Q: What does vdW-DF-cx give for C9H3BCl4F2N2 (P-1)?
A: The calculated electronic band gap is 1.40 eV.

Task: estimate the HISS result for Mg2 Pb5 S5 Se2 (R3m).
Answer: calculated electronic band gap 0.73 eV

Q: What does DFT (PBEsol) give for niobium arsenide (NbAs) (I41md) (-2.25% uniaxial strain along [110], other dimensions held)?
A: The calculated electronic band gap is 0.00 eV.
As measured, unstrained NbAs (I41md) has a band gap of 0 eV (a metal, no gap).

Q: What does HSE06@PBE give for H6InGaN2F6 (Cm) (+1% biaxial strain in the (001) plane)?
A: The calculated electronic band gap is 6.77 eV.

Q: What does GW (G0W0 from r2SCAN) give for Cd4 Cs1 O2 Rb3 S4 (P1)?
A: The calculated electronic band gap is 2.83 eV.

Q: What does revPBE0 give for Ca1 F6 Mn1 (P312)?
A: The calculated electronic band gap is 6.11 eV.

Q: What does HSE06 hybrid DFT give for Ca2 Ge1 S4 (P21/m) (-2.4% uniaxial strain along [001])?
A: The calculated electronic band gap is 3.29 eV.

Q: What does r2SCAN+rVV10 give for C6H7NO3 (P21/m) (at 3 GPa)?
A: The calculated electronic band gap is 3.06 eV.

Q: What does vdW-DF give for C16H28AgN2O2 (C2/c) (remark: doubtful: the cells may be in different spin or electronic states, so their differences needn't come from the stated change)?
A: The calculated electronic band gap is 0.00 eV.

Task: estimate the HSE06 hybrid DFT result for Pb5 Se5 Sn1 Te1 (P2/m) (at 3 GPa) (remark: doubtful: the gap is so narrow that the bands may be crossed or inverted).
Answer: calculated electronic band gap 0.13 eV

Task: estimate the DFT-LDA result for Ge1 Mg3 O8 Sn4 (Pm) (at 6 GPa).
Answer: calculated electronic band gap 0.59 eV

Task: estimate the r2SCAN0 result for As3 Sb1 Te6 (P21/m) (+3.6% biaxial strain in the (001) plane).
Answer: calculated electronic band gap 1.38 eV

Q: What does HSE06 hybrid DFT give for Pt3 Si1 (Pm-3m)?
A: The calculated electronic band gap is 0.00 eV.

Q: What does HSE06 hybrid DFT give for Be2Si2P3As (Fmm2) (P1 order with 67% unlike pairs)?
A: The calculated electronic band gap is 1.49 eV.

Task: estimate the DFT-LDA result for Pb2SeS (P-4m2) (on the lattice of Hg2SeS).
Answer: calculated electronic band gap 0.00 eV
When unstrained PbS0.5Se0.5 (alloy, Fm-3m) is measured, the band gap is 0.33 eV (300 K).

Q: What does HSE06 hybrid DFT give for chalcopyrite silver gallium selenide (+1.5% shear strain between [110] and [001])?
A: The calculated electronic band gap is 1.42 eV.
Measurements on unstrained AgGaSe2 (I-42d) find a band gap of 1.7 eV (optical absorption edge).

Q: What does HISS give for C7H4Br2O (P21)?
A: The calculated electronic band gap is 3.99 eV.

Q: What does DD-r2SCANH give for Ca1 Se2 (Pna21)?
A: The calculated electronic band gap is 2.38 eV.

Task: estimate the SOGGA result for Ta8Ni (I4/mmm).
Answer: calculated electronic band gap 0.00 eV

Task: estimate the HSE06 hybrid DFT result for C3 In2 N6 (C2/m).
Answer: calculated electronic band gap 2.14 eV

Q: What does HSE06 hybrid DFT give for dihafnium sulfide (Hf2S) (P63/mmc) (-0.8% uniaxial strain along [1-100])?
A: The calculated electronic band gap is 0.00 eV.

Q: What does r2SCAN+D3(BJ) give for ordered Sb4Se0.5S2.5 (C2/m)?
A: The calculated electronic band gap is 0.00 eV.

Task: estimate the GW (G0W0 from HSE06) result for CdZrSi2O7 (C2).
Answer: calculated electronic band gap 6.39 eV

Q: What does DFT-LDA give for Co2 Mn1 Pb1 (Fm-3m) (-1.5% uniaxial strain along [001])?
A: The calculated electronic band gap is 0.00 eV.

Q: What does HSE06 hybrid DFT give for sodium niobate (NaNbO3) (P4mm)?
A: The calculated electronic band gap is 3.14 eV.
Experimentally, NaNbO3 (Pbcm) has a band gap of 3.4 eV (approximate typical value).

Task: estimate the r2SCAN0 result for corundum-type Mg4Ta2O9 (+1% biaxial strain in the (11-20) plane).
Answer: calculated electronic band gap 7.03 eV

Task: estimate the r2SCAN meta-GGA result for Ga2 Pt1 Si1 Sr1 (I4mm) (at 5 GPa).
Answer: calculated electronic band gap 0.00 eV

Task: estimate the PBEsol+DMFT result for FeNi4Zn3 (P4/mmm) (+2% biaxial strain in the (001) plane).
Answer: calculated electronic band gap 0.00 eV

Task: estimate the HSEsol result for Gd3S2F4 (I4/mmm) (-1.5% uniaxial strain along [001]).
Answer: calculated electronic band gap 0.00 eV

Task: estimate the DFT-LDA result for titanium dioxide (TiO2) (P42/mnm) (on the lattice of SnO2).
Answer: calculated electronic band gap 1.48 eV
As measured, unstrained TiO2 (rutile, P42/mnm) has a band gap of 3.05 eV.

Task: estimate the HSE06 hybrid DFT result for Al3 As1 P1 Sb1 (P3m1).
Answer: calculated electronic band gap 1.04 eV

Q: What does evGW0@r2SCAN give for N9 Sb1 (R-3) (at 1 GPa)?
A: The calculated electronic band gap is 4.98 eV.